We ran r2SCAN on GaBAs2 (space group P-4m2) (at 12 GPa) and found that its lattice constant a is 3.535 Å, its lattice constant c is 5.210 Å, its density is 5.875 g/cm³, its mean distance to the nearest neighbour is 2.144 Å, its shortest distance from B to its first shell of neighbours is 2.086 Å and its longest distance from B to its first shell of neighbours is 2.086 Å. We ran vdW-DF2 on NaGeCl₃ (space group R3c) (+2.25% biaxial strain in the (0001) plane) and found that its volume is 28.5 Å³/atom. When KBrCl₂ (space group R-3m) is calculated with LDA, the hole mass (harmonic mean over directions) is 1.366 m_e, the shear modulus (Hill average) is 6.74 GPa, the Young's modulus (Hill average) is 18.25 GPa, the elastic constant C11 is 30.72 GPa and the elastic constant C12 is 19.11 GPa. When GaAl2As3 (space group Immm) is calculated with WC (remark: doubtful: it includes the strain energy of another functional's geometry), the formation energy is -0.19 eV/atom. When Al₇P₄As₃ (space group R3m) is calculated with LDA, the formation energy is -0.57 eV/atom. We ran HSE12s on paramontroseite vanadium dioxide (+2.4% biaxial strain in the (010) plane) (remark: doubtful) and found that its computed band gap is 1.90 eV. Measurements on unstrained VO2 (P21/c) find a band gap of 0.6 eV (298 K). When Ruddlesden-Popper Sr2TiO4 (space group I4/mmm) (+3.6% shear strain between [110] and [001]) is calculated with r2SCAN (remark: without LO-TO splitting), the highest zone-center phonon is 565 cm-1. In the lab, unstrained Sr2TiO4 (I4/mmm) shows a highest zone-centre phonon of 578 cm⁻¹ (powder, Raman). When Ga5PAs3Sb (space group R3m) is calculated with PET-OMat-S+D3(BJ) (machine-learned potential), the lowest optical phonon at the zone centre (negative if imaginary) is 36.80 cm⁻¹.